Calculated properties

- KFe2IO6 [R3, No. 146]: MVS net magnetization 0.0 μB/atom
- GeSn2 [P3m1, No. 156], ε_[0001] = +4.5%, uniaxial: r²SCAN minimum optical phonon frequency ω_min at the Γ point (imaginary modes negative) 26.87 1/cm
- PbZn2Te3 [Imm2]: GGA-PBEsol (remark: without LO-TO splitting) maximum zone-center phonon frequency (no LO-TO splitting) 180 1/cm
- HgZnC4N4S4 [I-4, No. 82]: GGA-PBEsol computed electronic band gap 2.7 eV
- zircon-type LuVO4 [I41/amd]: r²SCAN V/N 13 Å3/atom [measured: volume = 12.80 Å³/atom (298 K, diffraction)]
- Gd3AlC [Pm-3m, No. 221], -3.6% equibiaxial strain in (001): PBEsol+U computed electronic band gap 0.0 eV
- reidite (ZrSiO4), 5 GPa: LAK computed electronic band gap 4.8 eV [measured: ZrSiO4 (phase not stated) at ambient pressure: band gap = 6.5 eV (approximate)]
- Hf4IrAu [P4/mmm]: HSE heat of formation -0.6 eV per atom
- TlAsF6 [R-3, No. 148]: DD-RSH-CAM computed minimum direct energy gap 8.751 eV
- Li3Te [Pm-3m], on the lattice of Ag3Te: TM (remark: doubtful) average Fermi velocity 7.239 10⁵ m/s
- BeCN2 [I-4m2], -1% uniaxial strain along [001]: PET-OMat-S (machine-learned potential) (remark: without LO-TO splitting) maximum zone-center phonon frequency (no LO-TO splitting) 2148 1/cm
- SrMgAgSn2 [I-4m2], +1.5% uniaxial strain along [001]: HSE minimum optical phonon frequency ω_min at the Γ point (imaginary modes negative) 46.30 1/cm
- Nb2RuAl3 [R-3m, No. 166]: HISS V/N 15 Å3/atom
- Ni2GeO4 [Fd-3m, No. 227], 12 GPa: HSE largest on-site spin moment 1.727 Bohr magnetons [measured: Ni2GeO4 (cubic, Fd-3m) at ambient pressure: ordered moment = 2.2 μB (for Ni, 4.2 K)]
- Ca2SeF2 [I4/mmm, No. 139]: PET-MAD-S 1.6+D3(BJ) (machine-learned potential) V/N 17 Å3/atom
- CdZn2S2Se [C222, No. 21], +0.5% equibiaxial strain in (001): PET-MAD-S 1.6 (machine-learned potential) V/N 20 Å3/atom
- CoCuSn2 [I-4m2]: HSE computed electronic band gap 0.0 eV
- MgRh5 [R32], +2.4% biaxial strain in the (0001) plane: r²SCAN average DOS within approximately ±0.2 eV of the Fermi level 1.416 states/eV per atom, elastic strain energy 18.27 meV atom⁻¹, mean in-plane stress σ_∥ (positive = tensile) 8.114 GPa
- Cs2Au6Se3S [Cm, No. 8]: GGA-PBEsol minimum optical phonon frequency ω_min at the Γ point (imaginary modes negative) 18.00 1/cm, mean electronic dielectric constant ε_∞ 6.628, n_avg (long-wavelength limit, mean over directions) 2.575
- TaTi2Mo5 [I4/mmm, No. 139]: r²SCAN basal-plane ρ_e-ph at room temperature 12.77 μΩ cm, phonon-limited resistivity along the c axis at room temperature 12.30 μΩ cm, electron-phonon coupling constant λ 0.696, electronic mean free path ℓ at room temperature 5.248 nm
- BiSbV2O8 [P2, No. 3]: PBEsol+U V/N 16 Å3/atom
- HfScZnGa [F-43m, No. 216]: LDA V/N 17 Å3/atom
- HfRuIrGa [F-43m]: GGA-PBEsol heat of formation -0.8 eV per atom
- HfTa3Cr8 [P-4m2, No. 115]: GGA-PBEsol heat of formation -0.1 eV per atom